Q: What does PET-OMat-S (machine-learned potential) give for ordered Ga0.2Al0.8P (space group R3m)?
A: The V/N is 21 Å^3/atom.

Q: What does DFT (r2SCAN) give for CsGeIBr2 (space group P4/mmm)?
A: The V/N is 37 Å^3/atom.

Q: What does DFT (PBE) give for a 2D slab of ordered Ta0.5Nb0.5MoSe4?
A: The lattice constant a is 6.809 Å, the unit-cell edge length b is 11.81 Å, the mean nearest-neighbor separation is 2.567 Å and the vertical distance between the top and bottom atoms is 3.363 Å.

Task: estimate the AM05 result for LaB6 (lanthanum boride) (space group Pm-3m).
Answer: DOS near EF (about ±0.2 eV) 0.128 states/eV per atom, Hill shear modulus 133.7 GPa, Hill Young's modulus EH 321.4 GPa, stiffness matrix element C11 489.1 GPa, stiffness matrix element C12 25.45 GPa and stiffness matrix element C44 90.88 GPa
In the lab, it shows a Young's modulus of 488 GPa, a C11 of 474 GPa (single crystal, 200 K, ultrasonic), a C12 of 18.2 GPa (single crystal, 300 K, sound velocity) and a C44 of 84 GPa (single crystal, 200 K, ultrasonic).

Q: What does DFT (r2SCAN) give for WTiC2 (tungsten titanium carbide) (space group P-6m2)?
A: The V/N is 12 Å^3/atom.

Task: estimate the PBE0@PBE result for GaYN2 (space group R3m).
Answer: computed VBM–CBM gap 2.8 eV

Task: estimate the DFT (r2SCAN) result for the Ta-W-Ag compound TaW3Ag (space group Cm) (-2% axial strain in the [001] direction) (remark: doubtful: the average over energy may be far from the value at the Fermi level itself, and can even change the other way).
Answer: DOS near EF (about ±0.2 eV) 0.623 states/eV per atom

Q: What does DFT (PBEsol) give for CsCl-type FeAl (-1% (110) biaxial strain) (remark: doubtful)?
A: The lattice strain Δd/d0 of the (110) planes is 0.565 %.

Task: estimate the GW (G0W0 from PBE) result for Pb2HfZrO6 (space group P4/mmm).
Answer: computed VBM–CBM gap 2.7 eV

Task: estimate the MACE-MPA-0 (machine-learned potential) result for the Nb-Mo-Pt compound NbMoPt2 (space group Pmm2).
Answer: bulk elastic modulus 252 GPa

Q: What does DFT (PBEsol) give for Be (space group P63/mmc)?
A: The DOS near EF (about ±0.2 eV) is 0.068 states/eV per atom.

Q: What does DFT (PBEsol) give for LuScAuGa (space group F-43m)?
A: The V/N is 20 Å^3/atom.

Q: What does DFT (PBEsol) give for a sheet of Mn2AsPS6 (+1.5% biaxial strain in its plane) (remark: doubtful)?
A: The E_vac − E_VBM is 4.9 eV.

Task: estimate the DFT (PBE) result for ordered Sn0.25Si0.25Ge0.5O2 (space group P2/m).
Answer: lattice constant a 4.475 Å, unit-cell edge length b 2.943 Å, unit-cell parameter c 9.088 Å, calculated density 5.827 g cm⁻³, mean nearest-neighbor separation 1.884 Å and conventional unit cell angle β 90.24 °

Task: estimate the PBE+D3(BJ) result for LuScO2Br2 (space group P4mm).
Answer: lattice constant a 3.669 Å, unit-cell parameter c 8.272 Å, calculated density 6.141 g cm⁻³, mean nearest-neighbor separation 2.431 Å, shortest center-to-vertex distance in the Sc coordination polyhedron 2.093 Å and largest Sc–ligand distance in the first coordination shell 2.093 Å

Q: What does SCAN give for a 2D slab of ordered Sb2S1.5Se0.5Te (uniaxial strain of +4% parallel to the shortest primitive vector, no Poisson relaxation) (remark: doubtful)?
A: The EA is 4.9 eV.

Task: estimate the DFT (r2SCAN) result for Pb3Zr2O7 (lead zirconium oxide) (space group I4/mmm).
Answer: harmonic mean of the directional hole effective masses 0.566 m_0

Task: estimate the DFT (r2SCAN) result for Ge (space group Ia-3).
Answer: DOS near EF (about ±0.2 eV) 0.111 states/eV per atom

Q: What does Tersoff (force field) give for SiGe (space group Pmma) (remark: without LO-TO splitting)?
A: The highest-frequency Γ mode without LO–TO splitting is 511 1/cm.
Experimentally, Si0.5Ge0.5 (diamond-type random alloy, Fd-3m) has a highest zone-centre phonon of 490 cm⁻¹ (film, 300 K, Raman scattering).

Q: What does DFT (PBE) give for Mn3ZnSSe3 (space group Pm)?
A: The lattice constant a is 6.705 Å, the unit-cell edge length b is 4.108 Å, the unit-cell parameter c is 7.098 Å, the calculated density is 4.240 g cm⁻³, the mean nearest-neighbor separation is 2.469 Å and the conventional unit cell angle β is 90.20 °.

Task: estimate the DFT-LDA result for theta-CuGa2 (+1% axial strain in the [110] direction).
Answer: DOS near EF (about ±0.2 eV) 0.243 states/eV per atom, average electron speed at the Fermi level 11.37 10⁵ m/s, strain energy per atom 0.667 meV atom⁻¹ and uniaxial tensile stress (negative in compression) 1.438 GPa

Q: What does PET-OMat-S (machine-learned potential) give for α-quartz SiO2 (space group P3121) (-1% biaxial strain in the (0001) plane)?
A: The strain energy per atom is 0.827 meV atom⁻¹ and the mean in-plane stress (negative in compression) is -1.003 GPa.

Q: What does DFT-LDA give for SrAgAs (strontium silver arsenide) (space group P63/mmc) (-1.2% axial strain in the [1-100] direction)?
A: The strain energy per atom is 1.273 meV atom⁻¹ and the uniaxial tensile stress (negative in compression) is -1.433 GPa.

Task: estimate the DFT (PBEsol) result for ordered Ba0.5Sr0.5HfO3 (space group P4/mmm) (+2.4% axial strain in the [001] direction) (remark: doubtful).
Answer: harmonic mean of the directional hole effective masses 1.216 m_0

Q: What does DFT (PBEsol) give for Cu2GaAlO4 (space group P-3m1) (-1% uniaxial strain along [11-20])?
A: The strain energy per atom is 0.856 meV atom⁻¹ and the uniaxial tensile stress (negative in compression) is -2.380 GPa.

Task: estimate the PET-OMat-S (machine-learned potential) result for InNbS4 (indium niobium sulfide) (space group R-3m).
Answer: V/N 21 Å^3/atom

Q: What does DFT (r2SCAN) give for tetragonal SrHfO3 (space group I4/mcm) (remark: doubtful: it includes the strain energy of another functional's geometry)?
A: The formation enthalpy is -3.7 eV/atom.
When SrHfO3 (monoclinic) is measured, the formation enthalpy is -1783.6 kJ/mol (298 K).

Task: estimate the DFT (PBEsol) result for RbO3Br (space group R3m).
Answer: frequency of the lowest Γ-point optical mode (negative values denote imaginary frequencies) 73.75 1/cm

Task: estimate the PBE+D3 result for ZnCdSi2O6 (space group Cm) (-1.5% biaxial strain in the (010) plane).
Answer: computed min. direct gap 1.670 eV

Q: What does SevenNet-l3i5 (machine-learned potential) give for Pb3SSeTe (space group P3m1)?
A: The Hill shear modulus is 21.48 GPa, the Hill Young's modulus EH is 55.41 GPa, the stiffness matrix element C11 is 70.44 GPa, the stiffness matrix element C12 is 26.55 GPa, the stiffness matrix element C13 is 34.83 GPa and the stiffness matrix element C33 is 62.15 GPa.

Q: What does PET-MAD-S 1.6 (machine-learned potential) give for K2AgTaS4 (space group Fddd)?
A: The V/N is 28 Å^3/atom.
In experiments on it, the volume is 27.69 Å³/atom (diffraction).

Q: What does SevenNet-0 (machine-learned potential) give for ordered Hf0.5Zr0.5N (space group P-6m2)?
A: The formation enthalpy is -1.7 eV/atom.